First-principles data

AgIn5Se8 [P-42m, No. 111] by r2SCAN+rVV10 => formation energy -0.6 eV per atom
WSe2 [P-6m2, No. 187] by r2SCAN+rVV10 (remark: without LO-TO splitting) => highest zone-center phonon 310 cm⁻¹; vs measured: WSe2 (P63/mmc): highest zone-centre phonon 310 cm⁻¹ (resonant Raman scattering)
Sr4Ru2O9 [P321, No. 150] by r2SCAN and HSE06 (remark: signs depend on the cell's orientation) => piezoelectric strain coefficient (d11) 0.3 pC/N, piezoelectric strain coefficient (d14) -0.9 pC/N
Ca5As4 [Cmce, No. 64], T/K = 600 by r2SCAN+rVV10 => lattice thermal conductivity within one 100 nm grain (a) 0.95 W/(m K), lattice thermal conductivity within one 100 nm grain (b) 0.90 W/(m K), lattice thermal conductivity within one 100 nm grain (c) 1.1 W/(m K)
Zn4TeSe3 [P-43m] by r2SCAN+rVV10 => highest phonon frequency 240 cm-1, highest longitudinal phonon frequency at gamma 240 cm-1, mean phonon frequency 148 cm-1, Debye temperature of the mean phonon frequency 284 K, widest phonon gap 0 cm-1, zero point energy 27.5 meV/atom
MgZnSi2P4 [I-4, No. 82], T/K = 300 by r²SCAN => frequency below which heat is carried (50%) 54 cm-1, frequency below which heat is carried (90%) 145 cm-1
Sc2Rh5SiB2 [P4/mbm, No. 127] by r²SCAN => electron phonon coupling lambda 0.27, three lowest branches share of lambda 26 %, superconducting temperature 0.00 K, superconducting temperature anisotropic 0.00 K, Sommerfeld coefficient with phonon enhancement 5.8 mJ/(K² mol of formula units), states of both spins at Fermi level 0.19 per eV per atom
α-ZrNI by r2SCAN+rVV10 (remark: has imaginary modes) => most imaginary phonon frequency -9 cm-1, highest phonon frequency 758 cm-1, highest longitudinal phonon frequency at gamma 670 cm-1
VO2 [P-1, No. 2], T/K = 300 by r2SCAN+U => lattice thermal conductivity within one 100 nm grain (a) 3.0 W/(m K), lattice thermal conductivity within one 100 nm grain (b) 4.1 W/(m K), lattice thermal conductivity within one 100 nm grain (c) 3.5 W/(m K)
NiBSe3 [C2/m, No. 12], T/K = 300 by r2SCAN+rVV10 => median free path (heat carriers) 200 nm, median speed (heat carriers) 3.1 km/s, median lifetime (heat carriers) 52 ps
K2AgP [Cmcm], at 300 K by r2SCAN+rVV10 => frequency below which heat is carried in 100 nm grains (50%) 52 cm-1, frequency below which heat is carried in 100 nm grains (90%) 119 cm-1
Bi2Si3O9 [P6_3/m, No. 176] by r²SCAN => specific heat at 300 K 0.367 J/(g K)
NiAu2GeO4 [P2/m, No. 10], T/K = 600 by r2SCAN+U => lattice thermal conductivity within one 100 nm grain (a) 5.5 W/(m K), lattice thermal conductivity within one 100 nm grain (b) 6.5 W/(m K), lattice thermal conductivity within one 100 nm grain (c) 5.5 W/(m K)
NaZnSiO3(OH) [P212121] by r²SCAN (remark: without LO-TO splitting) => highest zone-center phonon 2895 cm⁻¹
BaDyFe2O5 [Pmma, No. 51] by r2SCAN+U and HSE06 => strongest infrared line 294 cm-1, strongest infrared line's intensity 1541 km/mol, total infrared intensity 7168 km/mol, highest polar longitudinal frequency 687 cm-1
ScRhF6 [R-3], holes by HSE06 + SOC (remark: The holes are so heavy that they may hop rather than move in bands, which the calculation assumes) => Seebeck coefficient at 900 K (doping 1e+18 per cm³) 902 μV/K, Seebeck coefficient at 900 K (doping 1e+19 per cm³) 703 μV/K, Seebeck coefficient at 900 K (doping 1e+20 per cm³) 505 μV/K, Seebeck coefficient at 900 K (doping 1e+21 per cm³) 306 μV/K